formula & symmetry & case & method & computed min. direct gap [eV] & expt. \\
\hline
ordered Mg₀.₂₅Cd₀.₇₅Te & P3m1, no. 156 & constrained to the MgZn₃Te₄ lattice & B3PW91 & 2.629 & - \\
MgGeO3 & R32 & on the lattice of MgSiO3 & GGA-PBEsol & 4.088 & unstrained MgGeO3 (Pbca): optical gap 5.68 eV (polycrystal, 295 K, diffuse reflectance) \\
Y₃LuO₆ & P3m1, no. 156 & constrained to the La₃LuO₆ lattice & HSE & 4.962 & - \\
ordered InP₀.₇₅As₀.₂₅ & P3m1, no. 156 & ε = +2.4% along [0001], all other strain components zero & DD-RSH-CAM & 0.802 & - \\